Q: What does DFT (PBE) give for AgBiO2 (R-3m)?
A: The density is 9.108 g/cc, the mean distance to the closest neighbouring atom is 2.476 angstrom, the length of lattice vector a is 3.605 angstrom, the unit-cell parameter c is 16.95 angstrom and the mean distance d_avg of the 6 nearest atoms from the Ag site is 2.604 angstrom.

Task: estimate the DFT (PBEsol) result for hexagonal SrScGeH (P-6m2, No. 187).
Answer: density 4.226 g/cc, mean distance to the closest neighbouring atom 2.435 angstrom, length of lattice vector a 4.591 angstrom, unit-cell parameter c 4.439 angstrom and mean first-shell distance at the Sc site 2.219 angstrom

Q: What does DFT (PBEsol) give for tetragonal PbSn4Se5 (I4/mmm, No. 139)?
A: The density is 6.696 g/cc, the mean distance to the closest neighbouring atom is 2.965 angstrom, the length of lattice vector a is 4.226 angstrom, the unit-cell parameter c is 29.90 angstrom and the mean distance d_avg of the 6 nearest atoms from the Se site is 2.989 angstrom.

Q: What does DFT (PBEsol) give for cubic Fe3Ge (Fm-3m, No. 225)?
A: The density is 8.816 g/cc, the mean distance to the closest neighbouring atom is 2.449 angstrom, the length of lattice vector a is 5.656 angstrom and the mean distance d_avg of the 8 nearest atoms from the Fe site is 2.449 angstrom.
When Fe3Ge (Fm-3m) is measured, a = 5.77 Å (nanostructure, HAADF-STEM).

Q: What does DFT (PBEsol) give for perovskite KMgF3 (Pm-3m, No. 221)?
A: The density is 3.143 g/cc, the mean distance to the closest neighbouring atom is 2.161 angstrom, the length of lattice vector a is 3.992 angstrom and the mean distance d_avg of the 6 nearest atoms from the Mg site is 1.996 angstrom.
Measurements on KMgF3 (Pm-3m) find a density of 3.2 g/cm³ and a = 4.008 Å (cubic perovskite).

Q: What does DFT-LDA give for tetragonal CuO (P4_2/mnm, No. 136)?
A: The density is 5.875 g/cc, the mean distance to the closest neighbouring atom is 1.877 angstrom, the length of lattice vector a is 5.528 angstrom, the unit-cell parameter c is 2.943 angstrom and the mean distance d_avg of the 4 nearest atoms from the Cu site is 1.909 angstrom.
In the lab, CuO (monoclinic, C2/c) shows a density of 6.45 g/cm³ (293 K).

Task: estimate the DFT (PBEsol) result for orthorhombic YGaAl2N4 (Pmm2, No. 25).
Answer: density 5.404 g/cc, mean distance to the closest neighbouring atom 2.045 angstrom, length of lattice vector a 3.052 angstrom, unit-cell parameter b 4.354 angstrom, unit-cell parameter c 6.212 angstrom and mean distance d_avg of the 6 nearest atoms from the Ga site 2.250 angstrom

Task: estimate the r2SCAN meta-GGA result for calcite-type GaBO3 (R-3c).
Answer: density 4.982 g/cc, mean distance to the closest neighbouring atom 1.500 angstrom, length of lattice vector a 4.572 angstrom, unit-cell parameter c 14.20 angstrom and mean distance d_avg of the 6 nearest atoms from the Ga site 1.992 angstrom
When it is measured, a = 4.571, c = 14.192 Å (single crystal, 293 K, single-crystal X-ray diffraction).

Q: What does DFT (PBE) give for orthorhombic ordered Hf0.5Ti0.5O2 (Pmn2_1, No. 31)?
A: The density is 6.882 g/cc, the mean distance to the closest neighbouring atom is 2.003 angstrom, the length of lattice vector a is 3.118 angstrom, the unit-cell parameter b is 9.487 angstrom, the unit-cell parameter c is 4.737 angstrom and the mean distance d_avg of the 6 nearest atoms from the Hf site is 2.080 angstrom.
Experiment gives Hf0.5Ti0.5O2 (Pbcn) a density of 7.21 g/cm³.

Q: What does DFT (PBEsol) give for orthorhombic CdHgZnSe3 (C222_1, No. 20)?
A: The density is 6.449 g/cc, the mean distance to the closest neighbouring atom is 2.550 angstrom, the length of lattice vector a is 5.923 angstrom, the unit-cell parameter b is 18.05 angstrom and the unit-cell parameter c is 5.927 angstrom.

Q: What does DFT (PBE) give for trigonal SiO2 (P3_121, No. 152) (at p = 5 GPa)?
A: The density is 2.788 g/cc, the mean distance to the closest neighbouring atom is 1.620 angstrom and the shortest interatomic distance involving Si is 1.620 angstrom.
Measurements on SiO2 (quartz, P3121) at ambient pressure find a density of 2.66 g/cm³ (specific gravity).

Q: What does DFT (PBEsol) give for zinc-blende GaP (F-43m)?
A: The density is 4.167 g/cc, the mean distance to the closest neighbouring atom is 2.353 angstrom, the length of lattice vector a is 5.435 angstrom and the mean distance d_avg of the 4 nearest atoms from the Ga site is 2.353 angstrom.
When GaP (F-43m) is measured, the density is 4.13 g/cm³ (zincblende, 300 K) and a = 5.451 Å (zincblende, 298 K).

Task: estimate the DFT (PBE) result for tetragonal ordered PbHf0.5Ti0.5O3 (P4mm, No. 99) (+0.75% (100) biaxial strain).
Answer: density 8.716 g/cc, mean distance to the closest neighbouring atom 2.058 angstrom, d_min(O–first shell) 1.756 angstrom, distance from O to its farthest first-shell neighbor 2.091 angstrom and out-of-plane strain normal to (100) -0.443 %

Q: What does r2SCAN meta-GGA give for rhombohedral LuInO3 (R-3, No. 148)?
A: The density is 8.442 g/cc, the mean distance to the closest neighbouring atom is 2.152 angstrom, the length of lattice vector a is 5.589 angstrom, the unit-cell parameter c is 14.74 angstrom and the mean distance d_avg of the 6 nearest atoms from the Lu site is 2.242 angstrom.
In the lab, LuInO3 (P63cm) shows a density of 8.3 g/cm³.

Q: What does rev-vdW-DF2 give for ZnPb2HfO5 (P3m1)?
A: The density is 8.545 g/cc, the mean distance to the closest neighbouring atom is 2.142 angstrom, the length of lattice vector a is 3.337 angstrom, the unit-cell parameter c is 14.88 angstrom and the mean distance d_avg of the 6 nearest atoms from the Hf site is 2.131 angstrom.

Task: estimate the r2SCAN meta-GGA result for orthorhombic W3Nb5 (Cmm2, No. 35).
Answer: density 12.33 g/cc, mean distance to the closest neighbouring atom 2.770 angstrom, length of lattice vector a 3.236 angstrom, unit-cell parameter b 4.574 angstrom, unit-cell parameter c 18.49 angstrom and mean distance d_avg of the 8 nearest atoms from the Nb site 2.829 angstrom

Q: What does DFT (PBEsol) give for antifluorite Be2Si (+0.5% (001) biaxial strain)?
A: The density is 2.100 g/cc, the mean distance to the closest neighbouring atom is 2.279 angstrom, the d_min(Si–first shell) is 2.279 angstrom, the distance from Si to its farthest first-shell neighbor is 2.279 angstrom and the out-of-plane strain normal to (001) is -0.638 %.

Task: estimate the DFT (PBEsol) result for orthorhombic ordered Ba0.5Sr0.5ZrO3 (Amm2, No. 38).
Answer: density 5.859 g/cc, mean distance to the closest neighbouring atom 2.202 angstrom, length of lattice vector a 4.176 angstrom, unit-cell parameter b 8.230 angstrom, unit-cell parameter c 8.303 angstrom and mean distance d_avg of the 6 nearest atoms from the Zr site 2.092 angstrom

Task: estimate the DFT (PBE) result for monoclinic NbZr2TiSi4 (Pm, No. 6).
Answer: density 5.495 g/cc, mean distance to the closest neighbouring atom 2.550 angstrom, length of lattice vector a 5.189 angstrom, unit-cell parameter b 3.744 angstrom, unit-cell parameter c 6.774 angstrom and angle β between the conventional lattice vectors a and c 90.06 degrees

Q: What does DFT (PBEsol) give for trigonal NaMgGa2Ge2 (P3m1, No. 156)?
A: The density is 4.756 g/cc, the mean distance to the closest neighbouring atom is 2.733 angstrom, the length of lattice vector a is 4.449 angstrom, the unit-cell parameter c is 6.761 angstrom and the mean distance d_avg of the 14 nearest atoms from the Na site is 3.147 angstrom.

Task: estimate the DFT (PBE) result for trigonal NbSiC2 (P3m1, No. 156) (P3m1 atomic arrangement with 38% mixed pairs).
Answer: density 4.859 g/cc, mean distance to the closest neighbouring atom 1.968 angstrom, length of lattice vector a 3.221 angstrom and unit-cell parameter c 22.06 angstrom

Task: estimate the DFT (PBEsol) result for rhombohedral PbMgSeTe (R3m, No. 160).
Answer: density 6.770 g/cc, mean distance to the closest neighbouring atom 2.908 angstrom, length of lattice vector a 4.212 angstrom, unit-cell parameter c 20.98 angstrom and mean distance d_avg of the 6 nearest atoms from the Mg site 2.881 angstrom

Task: estimate the DFT (PBEsol) result for ScAlS2Se (P2/m).
Answer: density 3.339 g/cc, mean distance to the closest neighbouring atom 2.435 angstrom, length of lattice vector a 3.927 angstrom, unit-cell parameter b 3.465 angstrom, unit-cell parameter c 7.971 angstrom and angle β between the conventional lattice vectors a and c 99.62 degrees

Q: What does PBE+D3(BJ) give for orthorhombic Sb2Te3 (Immm, No. 71) (at p = 2 GPa)?
A: The density is 7.040 g/cc, the mean distance to the closest neighbouring atom is 3.044 angstrom and the shortest interatomic distance involving Sb is 3.006 angstrom.
Experiment gives Sb2Te3 (tetradymite, R-3m) at ambient pressure a density of 6.44 g/cm³.